DFT results

BiBO3 (P2_12_12_1) was studied in HSEsol, where its cell volume per atom equals 12.7 Å^3/atom. As measured, BiBO3 (P21/c) has a volume of 13.07 Å³/atom (diffraction).
Nb(S2)(P2S6) (Cmce) was studied in r2SCAN+rVV10, where its crystal density equals 2.43 g cm⁻³, its signed distance to the hull of all other phases (positive above) equals 10 meV per atom and its E_coh equals 4.01 eV/atom.